DFT results

| crystal | space group | case | experiment | theory | remark | result |
|---|---|---|---|---|---|---|
| Zr₃GaN | Cmcm | +2% axial strain in the [001] direction | - | DFT-r2SCAN | - | cell length a 3.382 Å; lattice parameter b 11.35 Å; lattice constant c 9.027 Å; crystallographic density D_x 6.848 g/cc; average distance from each atom to its closest neighbor 2.387 Å; shortest Ga–X distance (X in the first shell) 2.822 Å |
| Ag₂Te₂S | C2/m | -3% axial strain in the [010] direction | - | DFT-r2SCAN | - | cell length a 17.77 Å; lattice parameter b 4.196 Å; lattice constant c 7.280 Å; crystallographic density D_x 6.158 g/cc; average distance from each atom to its closest neighbor 2.553 Å; shortest S–X distance (X in the first shell) 2.431 Å |
| MgGeO₃ | P2₁/m | -3% axial strain in the [010] direction | unstrained MgGeO3 (ilmenite, R-3): density 4.97 g/cm³ | HSE06+D3 | - | cell length a 5.542 Å; lattice parameter b 2.885 Å; lattice constant c 7.480 Å; crystallographic density D_x 4.055 g/cc; average distance from each atom to its closest neighbor 1.777 Å; shortest Ge–X distance (X in the first shell) 1.714 Å |
| cubic PbTiO₃ | - | - | a = 3.961 Å (cubic perovskite); PbTiO3 (P4mm): density 7.9 g/cm³ (single crystal) | DFT-r2SCAN | - | cell length a 3.940 Å; crystallographic density D_x 8.231 g/cc; average distance from each atom to its closest neighbor 2.133 Å |
| Hg₂Zn₂STe₃ | R3m | - | - | DFT-r2SCAN | - | cell length a 4.356 Å; lattice constant c 43.19 Å; crystallographic density D_x 6.645 g/cc; average distance from each atom to its closest neighbor 2.624 Å |
| CoAl₃ | P6₃/mmc | - | - | DFT-r2SCAN | - | cell length a 4.115 Å; lattice constant c 7.501 Å; crystallographic density D_x 4.222 g/cc; average distance from each atom to its closest neighbor 2.415 Å; shortest Al–X distance (X in the first shell) 2.376 Å; longest center-to-vertex distance in the Al coordination polyhedron 2.706 Å |
| C₁₈H₁₀S₄ | P1̄ | external pressure of 8 GPa | - | r2SCAN+D3(BJ) | - | cell length a 6.310 Å; lattice parameter b 6.767 Å; lattice constant c 7.677 Å; crystallographic density D_x 2.024 g/cc; average distance from each atom to its closest neighbor 1.232 Å; shortest S–X distance (X in the first shell) 1.638 Å |
| NiAl₃ | Pmmm | biaxial ε_∥ = -0.8%, (010) plane | unstrained NiAl3 (ε, Pnma): density 3.95 g/cm³ | DFT-r2SCAN | - | cell length a 2.743 Å; lattice parameter b 3.652 Å; lattice constant c 5.438 Å; crystallographic density D_x 4.257 g/cc; average distance from each atom to its closest neighbor 2.603 Å; shortest Ni–X distance (X in the first shell) 2.615 Å |
| Sn8Ge7Si | P3m1 | - | - | DFT-r2SCAN | - | cell length a 4.313 Å; lattice constant c 28.49 Å; crystallographic density D_x 5.378 g/cc; average distance from each atom to its closest neighbor 2.603 Å; shortest Si–X distance (X in the first shell) 2.600 Å; longest center-to-vertex distance in the Si coordination polyhedron 2.629 Å |
| HfTi₂S₆ | P3̄1m | - | - | r2SCAN+D3(BJ) | - | cell length a 6.030 Å; lattice constant c 5.747 Å; crystallographic density D_x 4.282 g/cc; average distance from each atom to its closest neighbor 2.440 Å |
| RbLi2BiCl6 | R-3 | - | - | DFT-PBEsol | - | cell length a 6.562 Å; lattice constant c 23.50 Å; crystallographic density D_x 2.961 g/cc; average distance from each atom to its closest neighbor 2.627 Å |
| ZrPtS₄ | P2/m | +0.5% axial strain in the [001] direction | - | r2SCAN+D3(BJ) | - | cell length a 5.767 Å; lattice parameter b 3.614 Å; lattice constant c 5.956 Å; crystallographic density D_x 5.549 g/cc; average distance from each atom to its closest neighbor 2.447 Å; shortest Pt–X distance (X in the first shell) 2.417 Å |
| NaLaAg₂Cl₆ | R3 | external pressure of 6 GPa | - | DFT-HSE06 | - | cell length a 6.673 Å; lattice constant c 18.24 Å; crystallographic density D_x 4.181 g/cc; average distance from each atom to its closest neighbor 2.600 Å; mean La-site bond distance (CN = 6) 2.740 Å |
| VPSe | Immm | - | - | DFT-r2SCAN | - | cell length a 3.372 Å; lattice parameter b 4.721 Å; lattice constant c 11.69 Å; crystallographic density D_x 5.744 g/cc; average distance from each atom to its closest neighbor 2.464 Å; shortest V–X distance (X in the first shell) 2.503 Å |
| Y₃AlTe₆ | R3̄ | - | - | DFT-HSE06 | - | cell length a 7.467 Å; lattice constant c 20.15 Å; crystallographic density D_x 5.423 g/cc; average distance from each atom to its closest neighbor 2.894 Å; shortest Te–X distance (X in the first shell) 2.822 Å; longest center-to-vertex distance in the Te coordination polyhedron 3.084 Å |
| Rh₄Fe | R3̄m | external pressure of 12 GPa | - | DFT-PBEsol | - | cell length a 2.621 Å; lattice constant c 31.77 Å; crystallographic density D_x 12.32 g/cc; average distance from each atom to its closest neighbor 2.564 Å; shortest Rh–X distance (X in the first shell) 2.526 Å; longest center-to-vertex distance in the Rh coordination polyhedron 2.667 Å |
| PtAuAg₂ | R3̄m | -1.2% axial strain in the [0001] direction | - | DFT-r2SCAN | - | cell length a 2.852 Å; lattice constant c 28.29 Å; crystallographic density D_x 15.19 g/cc; average distance from each atom to its closest neighbor 2.844 Å; shortest Ag–X distance (X in the first shell) 2.841 Å; longest center-to-vertex distance in the Ag coordination polyhedron 2.911 Å |
| In₃Ga₄P₃Sb₄ | R3m | +1.5% axial strain in the [0001] direction | - | DFT-r2SCAN | - | cell length a 4.248 Å; lattice constant c 74.85 Å; crystallographic density D_x 5.126 g/cc; average distance from each atom to its closest neighbor 2.571 Å; shortest P–X distance (X in the first shell) 2.383 Å; longest center-to-vertex distance in the P coordination polyhedron 2.595 Å |
| La₂Au₃Al₄Ge | P4̄m2 | - | - | DFT-r2SCAN | - | cell length a 4.461 Å; lattice constant c 10.39 Å; crystallographic density D_x 8.424 g/cc; average distance from each atom to its closest neighbor 2.719 Å; shortest Au–X distance (X in the first shell) 2.502 Å; longest center-to-vertex distance in the Au coordination polyhedron 2.614 Å |
| PuNi₃ | R3̄m | - | a = 5, c = 24.35 Å (diffraction), density 11.8 g/cm³ (PuNi3 type, rhombohedral, X-ray) | DFT-PBEsol | - | cell length a 4.857 Å; lattice constant c 23.90 Å; crystallographic density D_x 12.86 g/cc; average distance from each atom to its closest neighbor 2.512 Å |
| V₂RhPt | Cmmm | - | - | DFT-r2SCAN | - | cell length a 5.405 Å; lattice parameter b 7.536 Å; lattice constant c 2.698 Å; crystallographic density D_x 12.09 g/cc; average distance from each atom to its closest neighbor 2.682 Å |
| CoPt₄Ni₃ | I4/mmm | external pressure of 1.5 GPa | - | DFT-PBEsol | - | cell length a 3.777 Å; lattice constant c 14.34 Å; crystallographic density D_x 16.48 g/cc; average distance from each atom to its closest neighbor 2.599 Å; shortest Pt–X distance (X in the first shell) 2.598 Å; longest center-to-vertex distance in the Pt coordination polyhedron 2.671 Å |
| BaPtP₆ | C2/m | - | - | DFT-r2SCAN | doubtful | cell length a 8.434 Å; lattice constant c 6.285 Å |
| La₂GeCl₂ | R3̄m | biaxial ε_∥ = +1.6%, (0001) plane | - | HSE06+D3 | - | cell length a 4.426 Å; lattice constant c 28.12 Å; crystallographic density D_x 4.400 g/cc; average distance from each atom to its closest neighbor 2.989 Å; shortest La–X distance (X in the first shell) 2.970 Å; longest center-to-vertex distance in the La coordination polyhedron 3.067 Å |
| Ti3MoCo3Al | P-6m2 | - | - | DFT-r2SCAN | - | cell length a 5.711 Å; lattice constant c 3.878 Å; crystallographic density D_x 6.720 g/cc; average distance from each atom to its closest neighbor 2.530 Å |
| YIrAgAl₅ | C2/m | -2% axial strain in the [010] direction | - | DFT-r2SCAN | - | cell length a 8.536 Å; lattice parameter b 9.491 Å; lattice constant c 8.078 Å; crystallographic density D_x 6.036 g/cc; average distance from each atom to its closest neighbor 2.557 Å; shortest Ag–X distance (X in the first shell) 2.507 Å |
| RbKCu₂C₄ | P4̄m2 | external pressure of 4 GPa | - | DFT-HSE06 | - | cell length a 4.885 Å; lattice constant c 6.837 Å; crystallographic density D_x 3.050 g/cc; average distance from each atom to its closest neighbor 1.836 Å; shortest Rb–X distance (X in the first shell) 3.127 Å; longest center-to-vertex distance in the Rb coordination polyhedron 3.127 Å |
| Zr3O | P6322 | +1% biaxial strain in the (0001) plane | Zr3O (P6322): a = 5.617, c = 5.185 Å (powder, doped, neutron diffraction) | DFT-r2SCAN | - | cell length a 5.708 Å; lattice constant c 5.161 Å; crystallographic density D_x 6.606 g/cc; average distance from each atom to its closest neighbor 2.282 Å; shortest O–X distance (X in the first shell) 2.282 Å; longest center-to-vertex distance in the O coordination polyhedron 2.282 Å |
| MgCd₃Se₄ | C2/m | - | - | DFT-HSE06 | - | cell length a 13.22 Å; lattice parameter b 3.985 Å; lattice constant c 6.902 Å; crystallographic density D_x 6.283 g/cc; average distance from each atom to its closest neighbor 2.790 Å; β (conventional cell) 100.0 deg |
| K₂Cd₂STeSe | Cm | biaxial ε_∥ = +0.75%, (001) plane | - | DFT-HSE06 | - | cell length a 14.83 Å; lattice parameter b 4.499 Å; lattice constant c 8.117 Å; crystallographic density D_x 3.952 g/cc; average distance from each atom to its closest neighbor 2.771 Å; shortest Se–X distance (X in the first shell) 2.723 Å |
| Br₃F | Cmc2₁ | - | - | HSE06+D3 | - | cell length a 7.481 Å; lattice parameter b 8.599 Å; lattice constant c 7.808 Å; crystallographic density D_x 3.422 g/cc; average distance from each atom to its closest neighbor 2.083 Å; shortest Br–X distance (X in the first shell) 1.839 Å |
| Ga₃In₃P₂Sb₄ | Cm | biaxial ε_∥ = -3%, (001) plane | - | DFT-PBEsol | - | cell length a 7.194 Å; lattice parameter b 12.56 Å; lattice constant c 7.585 Å; crystallographic density D_x 5.623 g/cc; average distance from each atom to its closest neighbor 2.500 Å; shortest P–X distance (X in the first shell) 2.384 Å |